DFT results

Crystal	Symmetry	experimental value	Method	Volume per atom [Å³/atom]
olivine-type Al<sub>2</sub>BeO<sub>4</sub>	-	volume 8.14 Å³/atom (diffraction)	LAK	8
orthorhombic KClO<sub>4</sub>	-	volume 14.80 Å³/atom (120 K, diffraction)	HSEsol	15
NiSO4	Cmcm	volume 10.68 Å³/atom (diffraction)	vdW-DF3-opt2	11
C-type Gd<sub>2</sub>O<sub>3</sub>	-	volume 15.80 Å³/atom (293 K, diffraction)	r2SCAN+D4	16
bcc Cs	-	volume 110.45 Å³/atom (5 K, diffraction)	B3LYP	125
TiMn2	P63/mmc	volume 13.38 Å³/atom (diffraction)	BLYP	13
calcite-type GaBO<sub>3</sub>	-	volume 8.53 Å³/atom (100 K, diffraction)	rVV10	9
lacunar spinel V<sub>4</sub>GaS<sub>8</sub>	No. 216	volume 17.34 Å³/atom (diffraction)	B3LYP	20
corundum-type V2O3	R-3c	volume 9.88 Å³/atom (diffraction)	r²SCAN	10
A15 SnV<sub>3</sub>	-	volume 15.39 Å³/atom (diffraction)	optB88-vdW	15
monoclinic CrPbO<sub>4</sub>	-	volume 14.67 Å³/atom (diffraction)	PBE	16
Mn5Si3-type Zr<sub>5</sub>Si<sub>3</sub>	-	volume 18.71 Å³/atom (diffraction)	optB86b-vdW	19
monoclinic Rb<sub>2</sub>Zn<sub>3</sub>Se<sub>4</sub>O<sub>12</sub>	No. 14	volume 17.32 Å³/atom (293 K, diffraction)	r2SCAN0	17
cubic CdF<sub>2</sub>	-	volume 13.03 Å³/atom (diffraction)	LDA	12
Tl<sub>3</sub>AsS<sub>4</sub> fangite	-	volume 27.39 Å³/atom (diffraction)	LAK	31
half-Heusler CoTiSb	-	-	PBEsol	16